crystal & space group & system & observed & functional & remark & result \\
\hline
Ti$_{3}$MoS$_{7}$Se & P3m1 & +2.4% uniaxial strain parallel to [11-20] & - & PBE+D3(BJ) & - & strain averaged over the two transverse directions -0.625 % \\
ZrSiTe & P4/nmm & - & - & PBE+D3(BJ) & doubtful & single-crystal elastic constant C44 78.52 GPa; Poisson's ratio ν$_{H}$ in the Hill approximation 0.208; speed of sound (longitudinal, polycrystalline) 5.088 km s⁻¹; transverse wave speed c$_{T}$ in a polycrystalline solid 3.090 km s⁻¹; elastic-constant Debye temperature T$_{D}$ 371.4 K \\
Heusler Co2MnGa & Fm-3m & +1.5% uniaxial strain along [110] & unstrained Co2MnGa (L21, Fm-3m): saturation moment per atom 1.01 μB (spontaneous magnetisation at 4.2 or 5 K) & AM05 & - & net magnetic moment μ 1.0 μB per atom \\
ScCoNiO$_{4}$ & Pmc2$_{1}$ & - & - & PBE+U & - & largest atomic spin magnetic moment 1.980 μ_B \\
ordered PbSe$_{0.5}$Te$_{0.5}$ & Pm & under biaxial strain of -1.5% in the (010) plane & - & GFN1-xTB (tight binding) & - & strain energy 5.689 meV atom⁻¹; ⟨σ$_{∥}$⟩ (tension positive) -2.219 GPa \\
ordered In$_{0.8}$Ga$_{0.2}$Bi & R3m & under biaxial strain of +2.25% in the (0001) plane & - & GGA-PBE & - & unit-cell edge length a 4.899 angstrom; unit cell dimension c 57.74 angstrom; mass per unit volume 6.532 g/cm3; average nearest-neighbor distance ⟨d$_{NN}$⟩ 2.933 angstrom; shortest bond length from Bi to its first coordination sphere 2.805 angstrom; first-shell Bi bond distance (max.) 2.986 angstrom \\
ThCr$_{2}$B$_{6}$ & Immm & -2% uniaxial strain parallel to [001] & - & r²SCAN & - & first-shell Th bond distance (max.) 3.531 angstrom; strain averaged over the two transverse directions 0.419 % \\
ordered Zr$_{0.25}$Ti$_{0.75}$O$_{2}$ & C2/m & P = 6 GPa & - & DFT-LDA & - & average volume per atom 10 Å^3/atom \\
Sb$_{2}$SeTe$_{2}$ & - & two-dimensional crystal, +1.6% in-plane biaxial strain & - & HSE06@PBE & - & computed E$_{g}$ (direct) 1.160 eV \\
cubic SrTiO$_{3}$ & Pm-3m & - & formation enthalpy -398.9 kcal/mol & WC & - & ΔH$_{f}$ -3.2 eV/atom \\
PbGe$_{2}$SiO$_{8}$ & P2 & - & - & GGA-PBE & - & conduction-band effective mass 0.17 m_0 \\
CsGeI$_{2}$Br & P4/mmm & - & - & GGA-PBEsol & - & shear modulus (VRH average) 13.22 GPa; VRH Young's modulus 33.33 GPa; single-crystal elastic constant C11 52.97 GPa; single-crystal elastic constant C12 5.60 GPa; single-crystal elastic constant C13 9.65 GPa \\
GaBSb$_{2}$ & P-4m2 & P = 4 GPa & - & PBE0 & doubtful: the step to a band edge, which was taken from another method's bands, may not hold here & computed bandgap energy 0.7 eV \\
ordered GaP$_{0.8}$As$_{0.2}$ & R3m & - & - & GGA-PBEsol & - & unit-cell edge length a 3.879 angstrom; unit cell dimension c 47.51 angstrom; mass per unit volume 4.404 g/cm3; average nearest-neighbor distance ⟨d$_{NN}$⟩ 2.364 angstrom; shortest bond length from As to its first coordination sphere 2.405 angstrom; first-shell As bond distance (max.) 2.444 angstrom \\
SrBaTi2O6 & P4/mmm & - & SrBaTi2O6 (alloy, Pm-3m): band gap 3.46 eV (film, optical absorption edge) & GGA-PBE & - & computed bandgap energy 1.7 eV \\
NaTlO & P6$_{3}$mc & - & - & WC & - & conduction-band effective mass 0.26 m_0 \\